DFT results

Compound	Space group	Method	Remark	Isotropic modulus of rigidity [GPa]	Polycrystalline elastic modulus E [GPa]	Poisson's ratio (polycrystalline average)	Elastic stiffness coefficient c11 [GPa]	Elastic stiffness coefficient c12 [GPa]	Elastic stiffness coefficient c13 [GPa]	experiment
antifluorite magnesium stannide	-	LAK	-	33.2	79.2	0.195	79.6	25.1	25.1	shear modulus = 34.2 GPa (single crystal, isotropic average of measured single-crystal elastic constants), C11 = 82.4 GPa, C12 = 20.8 GPa
cubic perovskite potassium manganese fluoride	-	revTPSS	-	28.7	74.8	0.304	114	38.2	38.2	shear modulus = 32.5 GPa (VRH average of elastic constants of Aleksandrov et al.), Poisson's ratio = 0.294 (perovskite, single crystal, 298 K, Hill average of single-crystal constants, ultrasonic pulse), C11 = 114.6 GPa (cubic, single crystal, Brillouin scattering), C12 = 40.5 GPa (perovskite, single crystal, 298 K, Brillouin light scattering)
apatite calcium fluoride phosphate	-	r2SCANh	-	45.4	118	0.295	154	49.4	67.7	shear modulus = 46.4 GPa (fluorapatite, mineral, ultrasonic), Young's modulus = 119 GPa (ceramic), Poisson's ratio = 0.27 (fluorapatite), C11 = 143.4 GPa (fluorapatite, sonic velocity), C12 = 50 GPa (by ultrasound, on a single crystal), C13 = 63.1 GPa (by ultrasound, on a single crystal)
tetragonal tungsten disilicide	No. 139	RPBE	-	185	431	0.163	409	112	90.1	shear modulus = 204 GPa, Young's modulus = 468 GPa, Poisson's ratio = 0.14, C11 = 442.8 GPa, C12 = 121.7 GPa, C13 = 81 GPa
sylvanite (AuAgTe₄)	-	PBE0	-	17.7	44.2	0.249	58.8	21.7	20.1	-
C15 ZrCr2	Fd-3m	RPBE	-	55.9	151	0.352	239	137	137	-
CsCl-type AgLa	No. 221	HSE	-	21.0	55.6	0.322	74.5	40.9	40.9	C11 = 60.3 GPa (270 K, elastic constant measurement), C12 = 43.2 GPa (270 K, elastic constant measurement)
silicon	-	revPBE+D3	D3 may have made this false	64.1	157	0.222	158	61.9	61.9	shear modulus = 67 GPa (polycrystal, 298 K), Young's modulus = 163 GPa, Poisson's ratio = 0.27 (single crystal, in (100) plane), C11 = 165.7 GPa (diamond cubic, single crystal, 300 K, picosecond acoustics phonon imaging), C12 = 63.93 GPa (298 K), C13 = 63.9 GPa (single crystal, literature standard; sample axes, axes 1 and 2 not cube axes)